Simulation summary

In the lab, RuSrO3 (orthorhombic distorted perovskite (GdFeO3 type), Pnma) shows a saturation moment per atom of 0.28 μB (high-field magnetization). Within PBEsol, cubic perovskite RuSrO<sub>3</sub> is found to have a magnetic moment of 0.29 μB per atom.
Within PBEsol, tetragonal VBiPb<sub>2</sub>O<sub>6</sub> (P4/mmm, tetragonal) (under 12 GPa pressure) (remark: not the ground state) is found to have a magnetic moment of 0.12 μB per atom.
tetragonal SnCoLa<sub>2</sub>O<sub>6</sub> (P4/mmm, tetragonal) was studied in PBEsol (remark: doubtful), where its magnetic moment equals 0.06 μB per atom.
Within LDA, monoclinic FeCrCl<sub>4</sub> (Cm, monoclinic) ((001) in-plane biaxial strain of -2.4%) is found to have a magnetic moment of 1.30 μB per atom.
tetragonal AlCuNiCo (P4mm, tetragonal) (in the IrNiCuAl lattice) was studied in PBE, where its magnetic moment equals 0.45 μB per atom.
Measurements on Fe1.5Co1.5Si (alloy, Fm-3m) find a saturation moment per atom of 1.405 μB (1.8 K, SQUID magnetometry). Within WC, rhombohedral Co<sub>3</sub>Fe<sub>3</sub>Si<sub>2</sub> (R3m, rhombohedral) is found to have a magnetic moment of 1.27 μB per atom.
Within LDA, trigonal Al<sub>7</sub>Cu<sub>4</sub>Ni<sub>2</sub>Co<sub>2</sub> (P3m1, trigonal) is found to have a magnetic moment of 0.21 μB per atom.
Within PBEsol, hexagonal Ni<sub>2</sub>NBr (P-6m2, hexagonal) (under 10 GPa pressure) is found to have a magnetic moment of 0.06 μB per atom.
RuCoGeSi (Pmn21) was studied in PBEsol, where its magnetic moment equals 0.11 μB per atom.
Pr2O3 (P-3m1) (-0.5% uniaxial strain along [0001]) was studied in WC, where its magnetic moment equals 0.80 μB per atom.
CoVCrO4 (Imma) was studied in PBE+U, where its magnetic moment equals 0.29 μB per atom.
Bi2FeAlO6 (#146) ((0001) plane strained biaxially by +1.5%, remaining dimensions unchanged) was studied in PBE, where its magnetic moment equals 0.50 μB per atom.
orthorhombic VSe (Cmcm, orthorhombic) (+2.25% shear, axes [010] and [001]) was studied in optB86b-vdW+U, where its magnetic moment equals 0.00 μB per atom.
Fe6GeSi (P4/mmm) (-2% biaxial strain in the (001) plane) was studied in PBEsol, where its magnetic moment equals 1.52 μB per atom.
trigonal GaCuO<sub>2</sub> (P3m1, trigonal) was studied in HSEsol, where its magnetic moment equals 0.04 μB per atom.
cubic TaFeCaPbO<sub>6</sub> (F-43m, cubic) (under 12 GPa pressure) was studied in LDA+U, where its magnetic moment equals 0.50 μB per atom.
ZrCr6Ga6 (Immm) was studied in PBE, where its magnetic moment equals 0.00 μB per atom.
Within PBE, cubic ordered Mo<sub>0.5</sub>W<sub>0.5</sub>Co<sub>2</sub> (F-43m, cubic) (remark: doubtful) is found to have a magnetic moment of 0.30 μB per atom.
Within r2SCAN, hexagonal NiRhCo<sub>2</sub>P<sub>2</sub> (P-62m, hexagonal) is found to have a magnetic moment of 0.26 μB per atom.
B2 PdMn (Pm-3m, cubic) (under uniaxial strain of +2% in the [001] direction) was studied in PBE, where its magnetic moment equals 0.00 μB per atom.
rhombohedral PbGeMo<sub>2</sub>Te<sub>6</sub> (R3, rhombohedral) ((0001) in-plane biaxial strain of +1%) was studied in rev-vdW-DF2, where its magnetic moment equals 0.41 μB per atom.
monoclinic CoSrBaO<sub>3</sub> (C2/c, monoclinic) was studied in PBE+U, where its magnetic moment equals 0.00 μB per atom.
cubic SnPdRhFe (F-43m, cubic) (under 15 GPa pressure) was studied in LAK, where its magnetic moment equals 0.86 μB per atom.
triclinic PdCuNa<sub>4</sub>F<sub>8</sub> (P-1, triclinic) (+2.4% biaxial strain in (001), no Poisson relaxation) was studied in r2SCAN+D3(BJ)-ATM, where its magnetic moment equals 0.07 μB per atom.